Computed values

We ran r²SCAN+rVV10 on SnGeO4 (space group P321) and found that its computed band gap is 2.9 eV.
When monoclinic ordered W₀.₈Mo₀.₂ (space group C2/m) ((100)-plane biaxial strain: +2.4%) is calculated with PBEsol, the longest distance from Mo to its first shell of neighbours is 2.802 Å and the strain normal to the (100) plane is -1.888 %.
When CoNi3Si8 (space group Cmmm) is calculated with PBE (remark: doubtful: it includes the strain energy of another functional's geometry), the formation energy is -0.4 eV per atom.
When spinel CuCr₂Se₄ is calculated with PBE, the density of states within about 0.4 eV of the Fermi level is 0.340 states/eV per atom, the spin polarisation near the Fermi level is 66.78 % and the largest spin moment on one atom is 2.608 μB. Experimentally, CuCr2Se4 (Fd-3m) has an ordered moment of 2.81 μB (for Cr, neutron diffraction).
We ran PET-OMat-S (machine-learned potential) on L12 Pd₃Fe ((001)-plane biaxial strain: +1.2%) and found that its energy relative to the unstrained cell is 2.218 meV/atom and its mean in-plane stress, positive in tension is 1.969 GPa.
We ran PBE on rhombohedral Te3 V2 (space group R3̄) ((0001)-plane biaxial strain: +1%) and found that its strain normal to the (0001) plane is -0.995 %.
We ran Tersoff (force field) on rhombohedral ordered Si₀.₅Ge₀.₅ (space group R3m) (remark: without LO-TO splitting) and found that its highest zone-center phonon is 494 cm⁻¹. As measured, Si0.5Ge0.5 (diamond-type random alloy, Fd-3m) has a highest zone-centre phonon of 490 cm⁻¹ (film, 300 K, Raman scattering).
When cubic ordered AlAs₀.₂₅Sb₀.₇₅ (space group P4̄3m) is calculated with PBE+D3(BJ), the bulk modulus is 58 GPa.
We ran r²SCAN+D3(BJ) on hexagonal ordered Ba₀.₅Ca₀.₅O (space group P6̄m2) and found that its hole mass (harmonic mean over directions) is 0.982 m_e.
When orthorhombic Fe1 Mn2 Sn2 (space group Pnma) is calculated with PBE, the magnetic moment is 1.4 μB per atom.
When orthorhombic Cu1 O4 V1 (space group Imma) (+2% uniaxial deformation along [001]) is calculated with LDA, the volume is 10 Å³ per atom.
We ran PBE on Sn3Se2Te4 (space group P3m1) and found that its density of states within about 0.2 eV of the Fermi level is 0.525 states/eV per atom.
We ran SCAN on MnS (space group P63/mmc) (-1.6% uniaxial strain along [11-20]) and found that its magnetic moment is 0.0 μB per atom.
When Nd₂Hf₂O₇ pyrochlore is calculated with LDA+U, the magnetic moment is 0.5 μB per atom.
We ran PBE+U on FeSb2O4 (space group P42/mbc) and found that its largest spin moment on one atom is 3.740 μB. Measurements on it find an ordered moment of 3.8 μB (for Fe, 4.2 K).
We ran r2SCAN on tetragonal Ir1 Ru1 Si4 (space group P4/mmm) and found that its formation energy is -0.4 eV per atom.
When SnGeN2 (space group Ima2) (-2.25% biaxial strain in the (001) plane, other dimensions held) is calculated with PBE0@PBE, the computed smallest direct gap is 2.555 eV.
When ScAlN2 (space group R-3m) (R-3m order with 12% unlike pairs) is calculated with LDA (remark: doubtful: the gap is so narrow that the bands may be crossed or inverted), the computed band gap is 0.0 eV.
We ran PBEsol on a sheet of WMoSe3Te (-0.75% uniaxial strain along a shortest lattice vector) and found that its lattice constant a is 3.296 Å, its lattice constant b is 5.754 Å, its mean distance to the nearest neighbour is 2.548 Å, its height between the outermost atoms is 3.552 Å, its shortest distance from Mo to its first shell of neighbours is 2.517 Å and its longest distance from Mo to its first shell of neighbours is 2.687 Å.
We ran r2SCAN on tetragonal ordered SnSe₀.₅Te₀.₅ (space group P4/mmm) and found that its lattice constant a is 4.385 Å, its lattice constant c is 6.216 Å, its density is 6.168 g/cm³, its mean distance to the nearest neighbour is 3.101 Å, its shortest distance from Sn to its first shell of neighbours is 3.101 Å and its longest distance from Sn to its first shell of neighbours is 3.108 Å.
We ran PBEsol on monoclinic Hf1 O4 Sn1 (space group P2₁/m) ((010)-plane biaxial strain: +1%) and found that its longest distance from Hf to its first shell of neighbours is 2.351 Å and its strain normal to the (010) plane is -0.767 %.
We ran r2SCAN on trigonal Al3 Ga2 In1 N6 (space group P3m1) and found that its hole mass (harmonic mean over directions) is 0.791 m_e.
We ran r2SCAN on In2AsSb (space group P3m1) and found that its formation energy is -0.3 eV per atom.
We ran MACE-MPA-0 (machine-learned potential) on rock-salt GeS (space group Fm-3m) and found that its shear modulus (Hill average) is 32.21 GPa, its Young's modulus (Hill average) is 83.94 GPa, its elastic constant C11 is 156.3 GPa, its elastic constant C12 is 28.44 GPa and its elastic constant C44 is 19.58 GPa.